Calculated properties

IrFe3 in Fm-3m | DFT (r2SCAN) | total magnetic moment per atom 2.40 Bohr magnetons per atom
ZnCoMnO3 in Cc | r²SCAN+U | total magnetic moment per atom 0.00 Bohr magnetons per atom
BaSb in P41212 | DFT (PBE) | total magnetic moment per atom 0.00 Bohr magnetons per atom
B4O4F4 in I4/mmm | r²SCAN0 | total magnetic moment per atom 0.00 Bohr magnetons per atom
Bi5K3O12 in I4mm | DFT (r2SCAN) | total magnetic moment per atom 0.00 Bohr magnetons per atom
BaGdScO4 in P4/nmm | DFT (r2SCAN) | total magnetic moment per atom 0.00 Bohr magnetons per atom
lithia (Li2O) in P2/m | r²SCANh | total magnetic moment per atom 0.00 Bohr magnetons per atom
lanthanum cobalt manganese oxide (La2CoMnO6) in P21/m | DFT (r2SCAN) | total magnetic moment per atom 0.50 Bohr magnetons per atom; vs lab value: La2CoMnO6 (P21/c): saturation moment per atom 0.568 μB (powder, 5 K, vibrating-sample magnetometry at 5 T)
CoCu2I4 in I-42m | hybrid DFT (HSE06) | total magnetic moment per atom 0.00 Bohr magnetons per atom
Mn2CdSrO6 in Pmn21 | r²SCAN+U | total magnetic moment per atom 0.00 Bohr magnetons per atom
BePt2PdCa2 in Pbcm | DFT (r2SCAN) | total magnetic moment per atom 0.00 Bohr magnetons per atom
TaUN2 in P63/mmc | DFT (r2SCAN) (remark: the magnetic order is undecided) | total magnetic moment per atom 0.36 Bohr magnetons per atom
rock salt rubidium fluoride | hybrid DFT (HSE06) | total magnetic moment per atom 0.00 Bohr magnetons per atom
silver metaperiodate (AgIO4) in I-42m | r²SCAN+rVV10 | total magnetic moment per atom 0.00 Bohr magnetons per atom
Ni2FeSe4 in C2/m | r²SCAN+rVV10 | total magnetic moment per atom 0.25 Bohr magnetons per atom
CsBiMgF6 in F-43m | hybrid DFT (HSE06) | total magnetic moment per atom 0.00 Bohr magnetons per atom
Hf4As2Te3 in R3m | r²SCAN+rVV10 | total magnetic moment per atom 0.00 Bohr magnetons per atom
GaV3H2 in Ama2 | DFT (r2SCAN) | total magnetic moment per atom 0.00 Bohr magnetons per atom
Cu4Ni3O7 in P1 | DFT (r2SCAN) | total magnetic moment per atom 0.00 Bohr magnetons per atom
FrFeMo2O8 in C2/m | r²SCAN+U | total magnetic moment per atom 0.00 Bohr magnetons per atom
ZrMg3 in Pm-3m | DFT (r2SCAN) | total magnetic moment per atom 0.00 Bohr magnetons per atom
BeSiO3 in Pbcm | hybrid DFT (HSE06) | total magnetic moment per atom 0.00 Bohr magnetons per atom
NbKS3 in Cmcm | HSEsol | total magnetic moment per atom 0.00 Bohr magnetons per atom
WIn2O6 in Pbcn | DFT (r2SCAN) | total magnetic moment per atom 0.00 Bohr magnetons per atom